Calculated properties

With rev-vdW-DF2, we obtain for GeRu8Si7 (space group P4/mmm) an E_form of -0.45 eV atom⁻¹. Calculations on HfSiO4 (space group I41md) with SevenNet-l3i5 (machine-learned potential) yield an E_form of -2.91 eV atom⁻¹. Experimentally, HfSiO4 (hafnon (zircon structure), I41/amd) has a formation enthalpy of -2050.6 kJ/mol (298 K, drop solution calorimetry). Calculations on ZrFeP (space group Pnma) with mBEEF yield an E_form of -0.98 eV atom⁻¹. Calculations on a 2D form of AlCl6Co (space group C2) (1 layer) with rVV10 yield an E_form of -1.23 eV atom⁻¹. Calculations on CaAuBi2 (space group I4/mmm) with r²SCAN yield an E_form of -0.48 eV atom⁻¹. With PET-OMAD-S (machine-learned potential), we obtain for MgRh3B (space group Pm-3m) an E_form of -0.39 eV atom⁻¹. With MACE-MPA-0 (machine-learned potential), we obtain for Au4Cu (space group I4/mmm) an E_form of -0.02 eV atom⁻¹. With r²SCAN, we obtain for Mg2Rh (space group P-62m) an E_form of -0.37 eV atom⁻¹. Calculations on Ag8In2Mg (space group C2/m) with SevenNet-0 (machine-learned potential) yield an E_form of -0.09 eV atom⁻¹. Calculations on Hf3NTi (space group Amm2) with r2SCAN+rVV10+SOC yield an E_form of -0.83 eV atom⁻¹. With PBEsol, we obtain for NOZr3 (space group R-3) an E_form of -1.93 eV atom⁻¹. With PBEsol, we obtain for sulvanite Cu3S4V (space group P-43m) an E_form of -0.64 eV atom⁻¹. Calculations on zirconium molybdate (ZrMo2O8) (space group P-3m1) with r2SCAN+D3(BJ) yield an E_form of -2.57 eV atom⁻¹. With r²SCAN, we obtain for MnFePd4Al8 (space group P2/m) an E_form of -0.64 eV atom⁻¹. Calculations on beta-molybdenum monoboride (space group Cmcm) with PBEsol yield an E_form of -0.56 eV atom⁻¹. In the lab, MoB (I41/amd) shows a formation enthalpy of -103.9 kJ/mol (powder, 298 K). With r2SCAN+SOC, we obtain for HgMg2Se3 (space group Cc) (remark: doubtful: it includes the strain energy of another functional's geometry) an E_form of -1.06 eV atom⁻¹. With HSE06, we obtain for CuGe2La2Ni (space group P-6m2) (remark: doubtful: it includes the strain energy of another functional's geometry) an E_form of -0.76 eV atom⁻¹. With SOGGA, we obtain for Sb4Sc5Se (space group Immm) (remark: doubtful: it includes the strain energy of another functional's geometry) an E_form of -1.09 eV atom⁻¹. With AM05, we obtain for Ta2RuPt (space group C2/m) (remark: doubtful: it includes the strain energy of another functional's geometry) an E_form of -0.44 eV atom⁻¹. Calculations on AlLuO8Ta2 (space group P2) with PBEsol yield an E_form of -3.12 eV atom⁻¹. With rev-vdW-DF2, we obtain for S3Se5 (space group P1) an E_form of 0.07 eV atom⁻¹. With r2SCAN+D3(BJ), we obtain for Hf4In5Mg (space group P4/mmm) an E_form of -0.24 eV atom⁻¹. Calculations on BaHf2Se8Sr3 (space group Pm) with MACE-MPA-0+D3(BJ) (machine-learned potential) yield an E_form of -1.70 eV atom⁻¹. With TM, we obtain for HfZr2S2Te3Se (space group Cm) (remark: doubtful: it includes the strain energy of another functional's geometry) an E_form of -1.21 eV atom⁻¹.